Calculated properties

Task: estimate the r²SCAN result for CoNiAg4 (P4/mmm, No. 123) (lattice fixed to that of CoNiCu4).
Answer: calculated band gap 0.00 eV

Task: estimate the r²SCAN result for LaBiSc2O6 (Imm2).
Answer: calculated band gap 3.45 eV

Q: What does GGA-PBEsol give for Al5P3Sb2 (R3m, No. 160) (remark: doubtful: differences from other cells or methods may come from unequal k-meshes, smearings or other settings)?
A: The lowest optical phonon at the zone centre (negative if imaginary) is 39.15 cm⁻¹.

Q: What does r2SCAN+D4 give for Ba2CN2Br2 (C2/m, No. 12) (-1.5% (001) biaxial strain)?
A: The volume is 26.4 Å³/atom.

Task: estimate the r²SCAN result for Sc2InGaO6 (P-3m1) (at 3 GPa).
Answer: lowest optical phonon at the zone centre (negative if imaginary) 69.50 cm⁻¹

Task: estimate the HSE result for Pb2Fe2OS2F2 (I4/mmm, No. 139) (-2% (001) biaxial strain).
Answer: magnetic moment 0.89 μB/atom

Task: estimate the evGW@r2SCAN result for LaCuSeTe (R-3m).
Answer: calculated band gap 1.45 eV

Q: What does rev-vdW-DF2 give for Ca2PtAu (Amm2, No. 38)?
A: The volume is 24.0 Å³/atom.

Q: What does r²SCAN give for ScNi4Sb (F-43m, No. 216)?
A: The formation energy is -0.34 eV/atom.

Q: What does GGA-PBEsol give for elpasolite Rb2KGaF6 (Fm-3m)?
A: The lowest optical phonon at the zone centre (negative if imaginary) is -56.35 cm⁻¹.

Task: estimate the PET-OMat-S (machine-learned potential) result for Mg3Hg2Se3Te2 (Cm, No. 8).
Answer: shear modulus (Hill average) 14.39 GPa, Young's modulus (Hill average) 38.41 GPa, Poisson's ratio (Hill average) 0.335, longitudinal speed of sound in a polycrystal 3.346 km/s, transverse speed of sound in a polycrystal 1.666 km/s and elastic Debye temperature 177.3 K

Q: What does AM05 give for Ba2CaGaO (P4/mmm, No. 123)?
A: The density of states within about 0.4 eV of the Fermi level is 0.516 states/eV per atom.

Measurements on BP (F-43m) find a volume of 11.68 Å³/atom (diffraction).
Q: What does GGA-PBEsol give for zincblende boron phosphide (F-43m, No. 216)?
A: The volume is 11.5 Å³/atom.

Task: estimate the r²SCAN result for YScN2 (Pmmn) (-0.75% biaxial strain in the (001) plane).
Answer: longest distance from Sc to its first shell of neighbours 2.350 Å and strain normal to the (001) plane 0.365 %

Q: What does MACE-MPA-0 (machine-learned potential) give for YP2 (P6/mmm)?
A: The formation energy is -0.72 eV/atom.

Q: What does PET-OMAD-S (machine-learned potential) give for Cs3KCu3Ag (Pmm2)?
A: The volume is 36.0 Å³/atom.

Task: estimate the SevenNet-0 (machine-learned potential) result for Sc4N3 (I4/mmm, No. 139) (remark: without LO-TO splitting).
Answer: highest zone-center phonon 542 cm-1

Q: What does DFT-LDA give for Mg2AlSn (I4/mmm, No. 139) (remark: without LO-TO splitting)?
A: The highest zone-center phonon is 251 cm-1.

Q: What does PET-OMat-S+D3(BJ) (machine-learned potential) give for Ag2GaAlS4 (I-4, No. 82)?
A: The volume is 21.0 Å³/atom.

Q: What does HSE give for BaPdO3 (P6_3mc, No. 186)?
A: The calculated smallest direct gap is 3.542 eV.

Q: What does r²SCAN give for Rb2K3AgO2Te (Pmm2) (+1% biaxial strain in the (100) plane)?
A: The energy relative to the unstrained cell is 1.021 meV/atom and the mean in-plane stress, positive in tension is 0.505 GPa.

Task: estimate the GGA-PBEsol result for Sc3InS (Pm-3m, No. 221).
Answer: lowest optical phonon at the zone centre (negative if imaginary) 89.56 cm⁻¹

Task: estimate the GGA-PBEsol result for CsPdBr3 (C2/m, No. 12).
Answer: formation energy -1.06 eV/atom

Task: estimate the GGA-PBEsol result for Lu2ZrRh (P4/mmm, No. 123).
Answer: elastic Debye temperature 223.0 K